| Formula | Space group | Case | Method | Remark | Computed minimum vertical band gap [eV] | measured |
|---|---|---|---|---|---|---|
| ferroelectric lithium tantalate | - | (11-20) surface, t_film = 7.8 Å | HSE06 hybrid DFT | - | 4.615 | bulk LiTaO3 (R3c): smallest direct gap 4.9 eV (298 K) |
| AlYO3 | P3m1 | (11-20) surface, 9.9 Å film | DFT (PBE) | - | 2.892 | - |
| alpha-GeSe | Pnma | sheet, 2 layers | HSE06 hybrid DFT | - | 1.491 | GeSe (Pnma): smallest direct gap 1.52 eV (nanostructure, 4 layers, diffuse reflectance) |
| zinc-blende InP | F-43m | (110) surface, 16.6 Å film | DFT (PBE) | - | 1.042 | bulk InP (zincblende, F-43m): band gap 1.34 eV (300 K, direct) |
| aluminium hydride | R-3c | (11-20) surface, t_film = 11.2 Å | revPBE+D3(BJ) | - | 2.140 | bulk AlH3 (R-3c): optical gap 3.72 eV (powder, UV-vis diffuse reflectance absorption edge) |
| wurtzite cadmium selenide | P6_3mc | (10-10) surface, t_film = 14.9 Å | PBE+D4 | - | 1.074 | bulk CdSe (α, P63mc): band gap 1.74 eV (298 K) |
| ordered GaP0.6As0.4 | R3m | (11-20) surface, t_film = 4.0 Å | HSE03 | - | 2.478 | GaP0.6As0.4 (alloy, F-43m): smallest direct gap 2.16 eV (polycrystal, 1e+17 carriers per cm³, 300 K, electroreflectance) |
| CsSrBr3 | Pnma | (001) surface, 4.0 Å film | DFT (PBEsol) | - | 3.861 | - |
| diamond cubic silicon | Fd-3m | (111) surface, hydrogen-terminated film, 6.3 Å thick | DFT (PBEsol) | - | 1.954 | bulk Si (Fd-3m): smallest direct gap 3.4 eV (300 K) |
| ordered Hf0.5Ti0.5O2 | I-4m2 | - | HSEsol | - | 4.103 | - |
| A-type lutetium(III) oxide | - | (10-11) surface, t_film = 8.1 Å | DFT-LDA | - | 3.342 | bulk Lu2O3 (cubic, Ia-3): band gap 5.8 eV |
| diamond-cubic germanium | - | - | HSE03 | doubtful: the result may owe much to the strain of another method's geometry | 0.174 | - |